Calculated properties

Q: What does PET-OMat-S+D3(BJ) (machine-learned potential) give for Hg$_4$SnTe$_4$Se (space group #8)?
A: The cell volume per atom is 35 Å3/atom.

Q: What does PBEsol give for the tungsten gallium carbide W$_3$GaC$_2$ (space group #194)?
A: The cell volume per atom is 12 Å3/atom.

Task: estimate the r2SCAN result for Cd$_5$Hg$_3$Se$_6$Te$_2$ (space group #160) (-0.75% uniaxial strain along [1-100]).
Answer: cell volume per atom 31 Å3/atom

Task: estimate the vdW-DF-C09 result for intermetallic Rh$_5$PtAl$_6$ (space group #65).
Answer: cell volume per atom 14 Å3/atom

Task: estimate the PBE0 result for ordered Cd$_{0.25}$Hg$_{0.75}$Te (space group #121).
Answer: cell volume per atom 35 Å3/atom

Task: estimate the PBEsol result for Mg2TaN3 (space group C2/c) (+0.75% uniaxial strain along [010]).
Answer: cell volume per atom 12 Å3/atom

Q: What does PET-OMat-S (machine-learned potential) give for La$_2$Ge$_2$Te$_7$ (space group #12)?
A: The cell volume per atom is 41 Å3/atom.

Measurements on unstrained Zn3P2O8 (C2/c) find a volume of 12.80 Å³/atom (diffraction).
Q: What does PBEsol give for Zn3P2O8 (space group P-1) (-0.75% uniaxial strain along [010])?
A: The cell volume per atom is 11 Å3/atom.

Task: estimate the r2SCAN result for the magnesium rhodium aluminum silicide Mg$_4$Rh$_8$Al$_3$Si (space group #221).
Answer: cell volume per atom 14 Å3/atom

Q: What does HSE06 give for the yttrium germanide YGe$_3$ (space group #63)?
A: The cell volume per atom is 21 Å3/atom.

In experiments on unstrained RhSn2 (I4/mcm), the volume is 19.37 Å³/atom (diffraction).
Task: estimate the HSE12 result for intermetallic RhSn$_2$ (space group #64) (+1% biaxial strain in the (010) plane).
Answer: cell volume per atom 20 Å3/atom

Q: What does LAK give for Cd2Si (space group Fm-3m)?
A: The cell volume per atom is 23 Å3/atom.

Q: What does r2SCAN give for intermetallic Zr$_2$Al$_3$ (space group #43) (-1% biaxial strain in the (001) plane)?
A: The cell volume per atom is 18 Å3/atom.

Q: What does PBEsol give for the titanium ruthenium arsenide TiRuAs (space group #189)?
A: The cell volume per atom is 15 Å3/atom.

Q: What does HSE06 give for B6NP4As (space group P3m1) (at 2.5 GPa)?
A: The cell volume per atom is 11 Å3/atom.

Experiment gives TiO2 (Pbca) a volume of 10.72 Å³/atom (diffraction).
Q: What does PET-MAD-S 1.6+D3(BJ) (machine-learned potential) give for brookite TiO2 (space group Pbca)?
A: The cell volume per atom is 11 Å3/atom.